Simulation summary

crystal; symmetry; case; functional; remark; result; measured
Th2CoN3; Immm; -; r2SCAN; -; "density 11.11 g/cm³; mean nearest-neighbour (NN) spacing 2.133 Å; unit-cell parameter a 3.544 Å; b 3.799 Å; lattice parameter c 12.55 Å; average distance from the Co site to its 4 nearest neighbors 1.982 Å"; -
LiNbO4V; P4_322, #95; -; PBEsol; not the ground state; magnetic moment per atom 0.4 μB per atom; -
TiMo2SiC4; P3m1; P3m1 order with 20% unlike pairs; MS2; -; average DOS within approximately ±0.4 eV of the Fermi level 0.265 states/eV per atom; -
FeMnNiPd; Pmmm, #47; -; PET-OMat-S (machine-learned potential); -; ΔEf 0.0 eV atom⁻¹; -
NZr; P6_3/mmc, #194; +3% biaxial strain in (0001), no Poisson relaxation; r2SCAN; -; lowest optical-branch frequency at the BZ center (negative for an imaginary mode) 153.0 cm^-1; -
jadeite (NaAlSi2O6); C2/c; -; PBE; -; volume 10 Å³ per atom; volume = 10.02 Å³/atom (2 K, diffraction)
calcite-type BO3Sc; R-3c, #167; -; PET-OMat-S (machine-learned potential); -; bulk modulus B0 158 GPa; bulk modulus = 166 GPa (synchrotron powder XRD in a diamond anvil cell at room temperature)
Se2Ta; -; two-dimensional (2D) nanosheet; r2SCAN+rVV10; -; WF 4.8 eV; -
Ti2SnMoS8; C2/m; -; GFN1-xTB (tight binding); -; lowest optical-branch frequency at the BZ center (negative for an imaginary mode) -81.04 cm^-1; -
CdS4Se2Zn5; P3m1, #156; +1.6% axial strain in the [1-100] direction; MS2; -; computed Eg (direct) 1.684 eV; -
CSi; Imm2, #44; -; rev-vdW-DF2; doubtful; average DOS within approximately ±0.2 eV of the Fermi level 0.234 states/eV per atom; -
multilayer C2Ti3 MXene; -; at a pressure of 2 GPa; PET-OMat-S (machine-learned potential); -; volume 12 Å³ per atom; -
HfSnS4; P-4m2; -; PBEsol; -; "density 5.651 g/cm³; mean nearest-neighbour (NN) spacing 2.501 Å; unit-cell parameter a 4.328 Å; lattice parameter c 6.673 Å; average distance from the Sn site to its 8 nearest neighbors 2.797 Å"; -
AlN2Sc; P3m1, #156; at a pressure of 4 GPa; PBE; -; volume 12 Å³ per atom; -
H2O3Se; P1, #1; at a pressure of 6 GPa; rev-vdW-DF2; -; volume 9 Å³ per atom; -
Ag3Bi; Pm-3m, #221; -; optB88-vdW; -; average DOS within approximately ±0.2 eV of the Fermi level 0.309 states/eV per atom; -
CGe; I-4m2, #119; -; r2SCAN; -; volume 12 Å³ per atom; -
AlCuNi; I4mm, #107; +2% biaxial strain in (100), no Poisson relaxation; PBEsol; doubtful; mean in-plane stress (negative in compression) 6.005 GPa; -
Co9Ni2Pt; P4/mmm, #123; -; PBE; -; computed electronic band gap 0.0 eV; -
Hf2S8TiZr; P2/m, #10; -; PBE+D3(BJ); -; harmonic mean of the directional hole effective masses 0.556 m₀; -
GaGe2SbTe5; P3m1, #156; -; LDA; -; average DOS within approximately ±0.2 eV of the Fermi level 0.280 states/eV per atom; -
Si2P2O; Cmc21; +1% biaxial strain in the (001) plane; HSE06; -; computed electronic band gap 2.3 eV; -
AlCuNiRu; P4mm, #99; +1% axial strain in the [001] direction; SevenNet-0 (machine-learned potential); doubtful: it relaxed to a cell whose proportions differ from the given one's by over 8%; "E(ε) − E(0) 0.214 meV/atom; applied uniaxial stress (σ > 0 for tension) 0.554 GPa"; -
Cs3BiSbBr9; P3m1; -1.2% uniaxial strain along [1-100]; PBE; -; "E(ε) − E(0) 0.228 meV/atom; applied uniaxial stress (σ > 0 for tension) -0.133 GPa"; -